Computed values

Crystal, Space group, Case, measured, Method, Remark, Average electron effective mass [m0]
SrCaPd2O6, Amm2, -, -, TASK, doubtful, 1.29
trigonal lithium rubidium molybdate, "P31c, No. 159", +1% biaxial (0001) strain at constant perpendicular cell length, -, PBEsol, doubtful, 4.55
wurtzite zinc telluride, "P63mc, No. 186", (11-20) plane strained biaxially by +1.5%, unstrained ZnTe (F-43m): electron mass 0.13 m_e, PBEsol+D3, -, 0.09
C16H4Br4N4, P-1, "+3.6% biaxial strain in the (100) plane, other dimensions held", -, vdW-DF2, -, 3.46
monoclinic CsAlS2, "C2/c, No. 15", -1.5% [010] uniaxial strain, -, r2SCAN, -, 0.34
monoclinic PbCd3S4, "Pm, No. 6", -, -, LDA, -, 0.32
cubic RbBaHgBi, "F-43m, No. 216", -, -, WC, -, 0.16
monoclinic C34H16, "P21/c, No. 14", (001) plane strained biaxially by -2.25%, -, PBEsol+D3(BJ), -, 1.29
RbLi2BrCl2, Immm, +1.6% uniaxial strain along [010], -, HSE06, -, 0.40
CsZnCoH6, P312, at 3 GPa, -, optB86b-vdW, -, 0.87
Y4N2STeSe, P-1, P-1 order with 80% unlike pairs, -, vdW-DF3-opt2, -, 0.63
C4H4N8, P21/c, -, -, r²SCAN+D4, -, 1.64
rhombohedral CaAsO3, "R-3, No. 148", -, -, HSE06, -, 0.39
C5H4N2O3Se2, P-1, on the lattice of C5H4N2O3S2, -, rVV10, -, 2.34
orthorhombic Zn6SSe2Te3, "Amm2, No. 38", -, -, LDA, -, 0.08
Cs2BaCd2S4, C2/m, -, -, r2SCAN, -, 0.32
triclinic C6H12N2O8, "P-1, No. 2", -, -, r²SCAN+D3(BJ), doubtful, 5.81
orthorhombic RbKC2O2, "Cmcm, No. 63", "ε = +3% along [010], all other strain components zero", -, HSE06, -, 0.63
cubic BeHg3S4, "P-43m, No. 215", -, -, PBEsol, -, 0.09
Ca2MnSbO6, C2/m, +3.6% shear strain between [001] and [010], -, HSE06, not the ground state, 1.46
orthorhombic strontium zirconium oxide, "Cmcm, No. 63", at 2.5 GPa, -, r2SCAN, -, 0.62
monoclinic TlAgCdS2, "P2/c, No. 13", -, -, LDA, -, 0.37
monoclinic GeH3BCl5AsSi, "P21/m, No. 11", at 1 GPa, -, r²SCAN+rVV10, -, 1.88
zinc aluminate spinel, -, (111) plane strained biaxially by +1.2%, -, GLLB-SC, -, 0.39
rhombohedral indium(III) fluoride, "R-3c, No. 167", -3% biaxial (0001) strain at constant perpendicular cell length, -, LDA, -, 0.58
monoclinic Ga3Al5PAs7, "Pm, No. 6", -0.8% [001] uniaxial strain, -, r2SCAN, -, 0.17
monoclinic C8H18N2Te4, "C2/m, No. 12", -, -, rVV10, -, 0.88
CBr2O4, Pna21, -, -, r²SCAN+rVV10, -, 2.61
orthorhombic C12H8O4S4, "C2221, No. 20", (001) plane strained biaxially by +1.2%, -, r²SCAN+D3(BJ), -, 1.90
tetragonal Li2BeSnSe4, "I-4, No. 82", -, -, GLLB-SC, doubtful, 0.37
monoclinic Cd2Zn2TeS3, "Cm, No. 8", -, -, PBEsol, -, 0.11
rhombohedral potassium niobium oxide, -, -4.5% biaxial (11-20) strain at constant perpendicular cell length, -, r²SCAN+D3(BJ), -, 0.42